Simulation summary

LaCoSiP (space group P4/nmm); DFT-PBEsol; mean atomic volume 18.2 Å³ per atom
MgAgAs (space group P4/nmm); PET-OMAD-S (machine-learned potential); mean atomic volume 18.6 Å³ per atom; vs measured: MgAgAs (F-43m): volume = 20.25 Å³/atom (diffraction)
Ti6ZnSn (space group P4/mmm), (1,1) superlattice; MACE-MPA-0 (machine-learned potential); mean atomic volume 17.1 Å³ per atom
ordered PtSn0.5Ge0.5O (space group Pc), (1,1) superlattice; DFT-PBEsol; mean atomic volume 14.9 Å³ per atom